crystal  space group  system  functional  result  experiment
In₅NAs₄  #44  -  HSE  volume 25 Å³/atom  -
cadmoselite (CdSe)  -  -0.5% equibiaxial strain in (10-10)  PBEsol+D3(BJ)  energy relative to the unstrained cell 0.298 meV/atom; mean in-plane stress, positive in tension -0.333 GPa  -
VNi₅  #216  -  rMS-RPBEl  density of states within about 0.2 eV of the Fermi level 0.779 states/eV per atom  -
BaRu₂BP  #107  -  HISS  calculated band gap 0.0 eV  -
Sr₂AuBiO₆  #12  -  r2SCAN+D3(BJ)-ATM  mean electronic relative permittivity 4.952; long-wavelength refractive index (mean over directions) 2.225  -
half-Heusler HfIrSb  #216  -  AK13  birefringence (extraordinary less ordinary index) 0.000  -
Mg₆ZnO₇  #166  pressure: 4 GPa  r²SCAN  volume 9 Å³/atom  -
Ga₅AlP₆  #157  -  GGA-PBEsol  volume 20 Å³/atom  -
cristobalite-type PNO  #24  -  PBEsol+D3  volume 12 Å³/atom  -
MgMoO₄  #141  -  HSEsol  calculated smallest direct gap 5.145 eV  MgMoO4 (C2/m): optical gap 4.97 eV (the energy at which the edge's Urbach tails converge, from 100 to 500 K, by optical absorption, on a single crystal)
Fr₅HCl₄  #87  -  r²SCAN  formation energy -1.8 eV/atom  -
Ga₄Al₂N₄SbP  #8  +3% biaxial (100) strain at constant perpendicular cell length  HSE  calculated band gap 0.0 eV  -